Simulation summary

At the vdW-DF-cx level, AuNiMn2Sb2 [R3m] (biaxial ε∥ = +1%, (0001) plane) shows a calculated band gap of 0.0 eV. As measured, unstrained PbTiO3 (perovskite, P4mm) has a density of 8.014 g/cm³ (from unit-cell volume). As measured, unstrained PbTiO3 (tetragonal perovskite, P4mm) has a = 3.9 Å (ceramic, 300 K, powder XRD). At the PBEsol level, tetragonal PbTiO3 [P4mm] (-1.6% biaxial strain in the (001) plane) shows an a-axis length of 3.813 Å, a lattice parameter c of 4.435 Å, a ρ_calc of 7.806 g/cm3, a mean nearest-neighbour (NN) spacing of 1.983 Å, a minimum distance from Ti to its nearest neighbors of 1.759 Å and a d_max from Ti to its first coordination shell of 1.957 Å. According to SevenNet-l3i5 (machine-learned potential), PtPb4O6 [R-3c] (remark: without LO-TO splitting) has a highest optical phonon frequency at Γ of 523 cm-1. According to PET-OMat-S+D3(BJ) (machine-learned potential), ordered InTe0.5Se0.5 [R3m] has a bulk modulus of 25 GPa. In the lab, unstrained ZnS (P63mc) shows a volume of 19.81 Å³/atom (diffraction). At the Stillinger-Weber (force field) level, wurtzite ZnS [P63mc] (+1% uniaxial strain along [0001]) shows an atomic volume of 20 Å3/atom. At the PBE level, InBNAs [R3m] shows a formation energy of -0.1 eV/atom. According to PBEsol, B2 ZnTi has an elastic stiffness coefficient c12 of 114.9 GPa and an elastic stiffness coefficient c44 of 109.6 GPa. According to PBE+D3(BJ), AuSbSe2 [P4mm] has a Fermi-surface average of vF of 9.436 10⁵ m/s. According to vdW-DF, HfSSe [P3m1] (biaxial ε∥ = +1%, (0001) plane) has a calculated smallest direct gap of 1.672 eV. According to PBE, Pb2PtMoF12 [C2/m] has an atomic volume of 16 Å3/atom. According to SevenNet-l3i5 (machine-learned potential), HfNbO4 [R-3m] has an elastic stiffness coefficient c44 of 94.83 GPa, a ν (Hill average) of 0.374, a longitudinal wave velocity of the polycrystalline aggregate of 6.341 km s⁻¹, a transverse sound velocity vt of the polycrystalline aggregate of 2.844 km s⁻¹ and a Debye temperature from elastic constants of 432.5 K. At the PBEsol level, YLiSeTe [P3m1] shows an atomic volume of 25 Å3/atom. At the PW91 level, Ru3Ta [Pm-3m] shows a density of states within about 0.2 eV of the Fermi energy of 1.151 states/eV per atom, a Fermi-surface average of vF of 4.724 10⁵ m/s, a Voigt–Reuss–Hill shear modulus of 130.1 GPa, a Young's modulus E in the Hill approximation of 339.0 GPa, an elastic stiffness coefficient c11 of 399.3 GPa and an elastic stiffness coefficient c12 of 230.2 GPa. According to PBE, NbTaLi2O6 [R3] (biaxial ε∥ = +1.5%, (0001) plane) has an a-axis length of 5.329 Å, a lattice parameter c of 14.40 Å, a ρ_calc of 5.399 g/cm3, a mean nearest-neighbour (NN) spacing of 1.975 Å, a minimum distance from Li to its nearest neighbors of 2.182 Å and a d_max from Li to its first coordination shell of 2.356 Å. According to LDA, Ge5Si3 [R3m] (+3% biaxial strain in the (0001) plane, other dimensions held) has a mean nearest-neighbour (NN) spacing of 2.418 Å, a minimum distance from Si to its nearest neighbors of 2.367 Å and a d_max from Si to its first coordination shell of 2.449 Å. According to r2SCAN, Ta4ZrC5 [R-3m] (under uniaxial strain of +0.8% in the [0001] direction) has an a-axis length of 3.183 Å, a lattice parameter c of 39.42 Å, a ρ_calc of 12.61 g/cm3, a mean nearest-neighbour (NN) spacing of 2.246 Å, a minimum distance from Ta to its nearest neighbors of 2.231 Å and a d_max from Ta to its first coordination shell of 2.251 Å. According to LAK, Co3LaB4O12 [R32] (remark: doubtful) has a harmonic mean of the directional hole effective masses of 2.631 m_e. According to PBE, a two-dimensional structure of InScSe3 (remark: doubtful) has an IP of 4.8 eV. At the SevenNet-0 (machine-learned potential) level, ZrNbBa2O6 [P4/mmm] shows a lowest zone-center optical phonon frequency (negative if imaginary) of 72.66 cm-1. According to Stillinger-Weber (force field), ordered Hg0.75Zn0.25Te [P-4m2] has a bulk modulus of 45 GPa. According to PBE, Si3Ge2Sn [P3m1] (under uniaxial strain of +2% in the [1-100] direction) has an avg. transverse strain εT of -0.421 %. At the PBE level, a two-dimensional structure of CdPt3Se4 (using the Pt3GeSe4 cell parameters) shows a mean nearest-neighbour (NN) spacing of 2.458 Å, a z_max − z_min of the atomic positions of 1.959 Å and a ⟨d⟩ from the Cd site to its 4 NNs of 2.715 Å. At the MACE-MPA-0 (machine-learned potential) level, TaScBa2O6 [P4/mmm] shows an atomic volume of 14 Å3/atom. At the SevenNet-0 (machine-learned potential) level, PtTiSe2Te2 [Pm] (remark: doubtful: it includes the strain energy of another functional's geometry) shows a formation energy of -0.6 eV/atom. According to PBEsol, H2TaNbSe6 [Fm-3m] (under 4 GPa pressure) has an atomic volume of 23 Å3/atom. At the LDA (VWN) level, Co6MoNb [P-6m2] (under uniaxial strain of -2.25% in the [0001] direction) (remark: doubtful) shows a total magnetic moment per atom of 0.0 μB per atom. According to PET-OMat-S (machine-learned potential), a two-dimensional structure of SbI3 (antimony triiodide) (strained +1.6% along both in-plane axes) (remark: without LO-TO splitting) has a highest optical phonon frequency at Γ of 164 cm-1. According to PBE, VTlC2 [R3m] has an atomic volume of 15 Å3/atom. In the lab, Ge2N2O (Cmc21) shows a volume of 13.68 Å³/atom (diffraction). According to MACE-MPA-0 (machine-learned potential), Ge2N2O [Cmc21] has an atomic volume of 14 Å3/atom. Experiment gives GaSe (phase not stated) an electron mass of 0.3 m_e (along c, direct-gap conduction band minimum). According to r²SCAN+D3(BJ), epsilon-gallium selenide has an electron effective mass m* of 0.13 m_e. At the PBEsol level, Tl2Pt10AsP [Pmmm] (ε = -2.4% along [100], all other strain components zero) shows a density of states within about 0.4 eV of the Fermi energy of 0.245 states/eV per atom, an E_strain of 9.082 meV/atom and a uniaxial tensile stress (negative in compression) of -7.547 GPa. According to LDA, WSeTe [P3m1] (at 2 GPa) has an atomic volume of 21 Å3/atom.